- ordered Hg0.4Cd0.4Zn0.2Te [I-4m2]: DFT-HSE06 calculated band gap 0.88 eV
- reidite-type HfSiO4: DFT-HSE06 calculated band gap 6.73 eV; vs lab value: HfSiO4 (amorphous): band gap = 6.0 eV
- Sc2MoO6 [P321]: DFT-HSE06 calculated band gap 3.68 eV
- La3Au3Sb4 [I-43d]: DFT-HSE06 calculated band gap 0.91 eV; vs lab value: band gap = 0.15 eV (polycrystal, optical reflectivity)
- V4BaO9 [P4/n]: r2SCANh calculated band gap 3.18 eV
- NiYC [P4_2/mmc]: DFT-r2SCAN calculated band gap 0.00 eV
- Ag2SrLi [P6_3/mmc]: DFT-r2SCAN calculated band gap 0.00 eV
- MgTi2O10P2 [P2_1/c]: r2SCAN0 calculated band gap 6.29 eV; vs lab value: band gap = 3.37 eV (powder, diffuse reflectance)